Simulation summary

Task: estimate the DFT (LDA) result for iron at the silicon position in chalcopyrite MgSiAs2 (space group I-42d, No. 122) (1 of 8 replaced) (remark: doubtful).
Answer: calculated width of the largest electronic gap close to E_F 0.244 eV
Measurements on undoped MgSiAs2 (I-42d) find a band gap of 1.83 eV.

Task: estimate the vdW-DF-C09 result for Bi2SeSCl2 (space group Pmc21, No. 26) (remark: doubtful: it relaxed to a cell whose proportions differ from the given one's by over 8%).
Answer: volume per atom 26 Å3/atom

Q: What does MACE-MPA-0 (machine-learned potential) give for the (11-20) surface of CaBi2O6 (space group P-31m) (5.5 Å film)?
A: The surface energy per unit area is 0.8 J m-2.

Q: What does BEEF-vdW give for the neutral platinum vacancy in Fe3PtPdNi7 (space group Pmm2, No. 25) (48 atoms per supercell, pure elements as reference) (remark: doubtful: it includes the strain energy of another functional's geometry)?
A: The E_f is 1.7 eV.